crystal	symmetry	system	theory	remark	result	experiment
HfO8Ti3	Pm, No. 6	(001) in-plane biaxial strain of +1%	SCAN	-	hole mass (harmonic mean over directions) 3.008 m_e	-
AsMgNa	P4/nmm, No. 129	-2.25% equibiaxial strain in (001), other strain components zero	PBEsol	doubtful	static dielectric constant 15.3	-
Al2BN3	P63mc, No. 186	under 4 GPa	HSE06@PBE	-	calculated smallest direct gap 6.187 eV	-
half-Heusler FeSbTa	F-43m, No. 216	-	LDA	-	elastic constant C44 83.74 GPa; Poisson's ratio (Hill average) 0.293; longitudinal speed of sound in a polycrystal 5.377 km/s; transverse speed of sound in a polycrystal 2.907 km/s; elastic Debye temperature 377.8 K	-
HgMg2SeTe2	I-4m2, No. 119	-	WC	-	hole mass (harmonic mean over directions) 0.232 m_e	-
hexagonal CdSe	-	-	r2SCAN	-	volume 28.9 Å³/atom	volume 28.05 Å³/atom (diffraction)
Cs2Se	P21/c, No. 14	-	PBE+D3(BJ)	-	energy relative to the P63/mmc structure -40.09 meV/atom	-
BiTeCl	P63mc	-0.75% uniaxial strain along [0001]	rVV10	-	lowest optical phonon at the zone centre (negative if imaginary) 21.49 cm⁻¹	-
GaN3Sc2	Immm, No. 71	[100] axis strained uniaxially by +3.6%	LDA	-	volume 10.7 Å³/atom	-
CoPdGeSi	Pmm2	on the lattice of CoNiGeSi	PBE	-	net magnetic moment 0.05 μB/atom	-
As2BiO10Sb	P-1, No. 2	+2% equibiaxial strain in (100), other strain components zero	PBE	-	mean electron effective mass 0.73 m_e	-
Cl4CuSb	P2/m, No. 10	-	vdW-DF2	-	lowest optical phonon at the zone centre (negative if imaginary) 49.74 cm⁻¹	-
Cs2F6MoZn	Fm-3m, No. 225	-	PBE	-	density of states within about 0.2 eV of the Fermi level 0.766 states/eV per atom; spin polarisation near the Fermi level 100 %; largest spin moment on one atom 1.085 μB	-
Pb2SnSe3	P-3m1	at 4 GPa	MACE-MPA-0 (machine-learned potential)	-	lowest optical phonon at the zone centre (negative if imaginary) 51.15 cm⁻¹	-
N2SiZn	R3m, No. 160	(0001) in-plane biaxial strain of +2.4%	PBEsol	-	lowest optical phonon at the zone centre (negative if imaginary) 166.0 cm⁻¹	-
Li2NbO6Ta	C2/c, No. 15	-	MACE-MPA-0 (machine-learned potential)	-	formation energy -2.71 eV/atom	-
Ca3FeO6Rh	R-3c, No. 167	-	PBE+U	-	volume 12.2 Å³/atom	volume 11.94 Å³/atom (diffraction)
AgCl	I41/amd, No. 141	-	PBEsol	without LO-TO splitting	highest zone-center phonon frequency 329 cm-1	AgCl (Fm-3m): highest zone-centre phonon 119 cm⁻¹ (25 K, far-infrared reflection)
Bi-IV	Cmce, No. 64	(001) in-plane biaxial strain of +0.5%	PBE	-	density of states within about 0.2 eV of the Fermi level 0.544 states/eV per atom; energy relative to the unstrained cell 0.240 meV/atom; mean in-plane stress, positive in tension 0.340 GPa	-
CoNi4Si10	R-3m, No. 166	[0001] axis strained uniaxially by -1%	LDA	-	volume 12.4 Å³/atom	-
In5P4Sb	I-4m2	+2% uniaxial strain along [100]	PBEsol	-	volume 27.3 Å³/atom	-
AlGa3In4N8	Pm, No. 6	-	PBE	-	volume 13.6 Å³/atom	-
CdPd2	Fd-3m, No. 227	-	PET-MAD-S 1.6 (machine-learned potential)	-	longitudinal speed of sound in a polycrystal 3.873 km/s; transverse speed of sound in a polycrystal 1.614 km/s; elastic Debye temperature 210.8 K	-
GeC2O6	C2	-	PBE	-	density 3.833 g/cm³; mean distance to the nearest neighbour 1.428 Å; lattice constant a 8.197 Å; lattice constant b 4.125 Å; lattice constant c 4.937 Å; β of the conventional cell 91.29 °	-